When HgZnSeTe (space group R3m) is calculated with PBE+D3(BJ), the formation energy is -0.37 eV/atom.

When Co2 Fe1 Mn1 Ni4 (space group Pmm2, No. 25) (+2.25% (001) biaxial strain) is calculated with DFT-PBEsol (remark: doubtful), the energy relative to the unstrained cell is 7.547 meV/atom.

We ran optB88-vdW on AlB2-type HfB$_2$ (space group P6/mmm, No. 191) (+1.6% strain applied along the [0001] axis) and found that its lowest optical phonon at the zone centre (negative if imaginary) is 419.2 cm⁻¹.

When Ta2 Zr1 (space group I4/mmm, No. 139) (-1.5% strain applied along the [001] axis) is calculated with EAM (force field), the volume is 19.3 Å³/atom.

When Cd2 O4 Sn1 Zn1 (space group P3m1, No. 156) is calculated with DFT-PBEsol, the formation energy is -1.05 eV/atom.

We ran MACE-MPA-0 (machine-learned potential) on GdNi5 (space group P6/mmm) (+3% uniaxial strain along [11-20], other dimensions held) and found that its energy relative to the unstrained cell is 8.546 meV/atom and its uniaxial stress, positive in tension is 6.348 GPa.

We ran DFT-HSE06 on double perovskite Cs2CuBiCl6 (space group Fm-3m) and found that its calculated smallest direct gap is 3.135 eV.

When rhombohedral BaTiO$_3$ is calculated with AM05, the volume is 12.9 Å³/atom. When it is measured, the volume is 12.84 Å³/atom (diffraction).